Simulation summary

| compound | symmetry | system | method | remark | result | measured |
|---|---|---|---|---|---|---|
| L12 Cu₃Au | Pm-3m, cubic | (111) surface plane | the study of adsorption in HSE06 (starting from r2SCAN's structures) | - | HSE06 adsorption energy of H -0.27 eV; HSE06 adsorption energy of S -0.91 eV; difference in adsorption energies (H minus S) at the HSE06 level 0.64 eV | - |
| Sc₄Ni₂Hg₅ | P2/m, monoclinic | - | DFT (r2SCAN) | - | bulk modulus K 82 GPa | - |
| HfPtSi | Pnma, orthorhombic | - | DFT (r2SCAN) | - | calculated bandgap energy 0.00 eV | - |
| WO(SO₄)₂ | P2₁/c, monoclinic | - | r2SCAN+rVV10 | - | bulk modulus K 46 GPa | - |
| Gd₂Mo₃O₁₂ | P-42₁m, tetragonal | (201) surface plane | DFT (r2SCAN) | - | adsorption energy E_ads of H₂O on a surface metal or metalloid cation -1.36 eV; adsorption energy E_ads of NH₃ on a surface metal or metalloid cation -1.44 eV; H₂O adsorption energy minus NH₃ adsorption energy on a metal/metalloid cation 0.08 eV | - |
| ScTiO | P4/nmm, tetragonal | neutral V(O) | DFT (r2SCAN) | - | change in net spin moment caused by a single vacancy 0.42 μ_B | - |
| Ni₂CrO₂(BO₃) ludwigite | - | - | r2SCAN+U | - | cell volume per atom 9.3 Å^3/atom | - |
| K₂HgSnTe₄ | I-42m, tetragonal | (211) surface plane | r2SCAN+rVV10 | - | specific surface energy 0.38 J/m^2 | - |
| ZrSn2O6 | P-31m | - | an optimally tuned hybrid (PBE-based, with a spin-orbit correction) | - | calculated Eg,dir − Eg,fund (OT hybrid functional) 0.00 eV | - |
| LiBeN | P21/c | - | hybrid DFT (HSE06) | - | calculated lowest direct bandgap 4.17 eV | - |
| Li₄GeO₄ | Cmcm, orthorhombic | - | DFT (r2SCAN) | - | bulk modulus K 91 GPa | - |
| Au2CdIn2 | P63/mmc | - | DFT (r2SCAN) | - | total magnetic moment per atom 0.00 Bohr magnetons per atom | - |
| Sr₆In₂N | Fm-3m, cubic | (331) surface plane | DFT (r2SCAN) | - | specific surface energy 0.62 J/m^2 | - |
| ZrSe3 | P21/m | - | optB86b-vdW | - | calculated bandgap energy 0.08 eV | optical gap = 1.2 eV (ZrSe3 type, optical absorption) |
| BaSr₃Sb₂O | I4mm, tetragonal | - | hybrid DFT (HSE06) | - | calculated bandgap energy 1.34 eV | - |
| Ga4SnC4 | P63mc | - | DFT (r2SCAN) | - | E_f 0.55 eV atom⁻¹ | - |
| Cr₃(PO₄)₂ | P2₁/c, monoclinic | - | r2SCAN+U | - | modulus of elasticity in shear 46 GPa; E-modulus 120 GPa | - |
| ordered Mg₀.₂₅Cd₀.₂₅Zn₀.₅S | I-42m, tetragonal | (110) surface plane | DFT (r2SCAN) | - | specific surface energy 0.55 J/m^2 | - |
| GaSiSe3 | P-31m | - | r2SCAN+rVV10 | - | shallow-donor binding energy in the hydrogenic effective-mass approximation 9.6 meV; donor Bohr radius 52.1 Å; static permittivity εs in the screened Coulomb potential of a point charge 14.8 | - |
| Ra₂V₃O₉ | Cc, monoclinic | - | r2SCAN+U | - | bulk modulus K 80 GPa | - |
| Ag₂ZnGeTe₄ | I-42m, tetragonal | - | DFT (r2SCAN) | - | cell volume per atom 30.6 Å^3/atom | - |
| Ba2ZnP2 | Ibam | - | G0W0 from r2SCAN (with r2SCAN's spin-orbit coupling added) | - | calculated direct bandgap Eg,dir (G0W0 with SOC) 1.55 eV; calculated ΔEg (direct minus fundamental, SOC-corrected G0W0) 0.13 eV | - |
| GaAlTe₃ | Cc, monoclinic | (010) surface plane | DFT (r2SCAN) | on (010), nearest to Ga and Te | r2SCAN H₂(g) dissociative chemisorption barrier 1.002 eV; ETS for H₂ dissociation in r2SCAN 1.00 eV; r2SCAN dissociative adsorption energy of H₂ (adjacent fragments) 0.68 eV | - |
| Pd₈Zn₂Sb | C2/m, monoclinic | - | DFT (r2SCAN) | - | modulus of elasticity in shear 42 GPa; E-modulus 115 GPa | - |
| Ga2BiAs | I-42d | (110) surface | r2SCAN+rVV10 | - | specific surface energy 0.64 J/m^2 | - |
| Th₃N₄ | R-3m, rhombohedral | - | hybrid DFT (HSE06) | - | calculated bandgap energy 2.39 eV | band gap = 1.7 eV |
| MgGeAs2 | I-42d | Tl on Mg's site | r2SCAN, against HSE06's band edges | - | donor level below the CBM 0.11 eV; acceptor level position above Ev 1.47 eV; deepest defect energy level (above the VBM or below the CBM, whichever is closer) 0.11 eV | - |
| zinc blende MgSe | F-43m, cubic | (110) surface plane | RPBE | - | energy of hydrogen adsorption with the revised Perdew–Burke–Ernzerhof (RPBE) functional 1.92 eV | - |
| HfWRe | Imma | (112) surface | DFT (r2SCAN) | - | specific surface energy 3.23 J/m^2 | - |
| Mg₃Pt₃Zn₂ | Immm, orthorhombic | temperature: 1600 | PET-MAD | - | thermal expansion anisotropy (α_max − α_min along the cell axes) from 300 K to 1600 K in MD with a universal potential 41.7 ppm/°C | - |
| Pd₄Te₃Br₄ | P-1, triclinic | - | r2SCAN+rVV10 | - | modulus of elasticity in shear 10 GPa; E-modulus 26 GPa | - |
| Hf4Co7Ge6 | Im-3m | (211) surface | RPBE | - | energy of nitrogen adsorption with the revised Perdew–Burke–Ernzerhof (RPBE) functional -1.18 eV | - |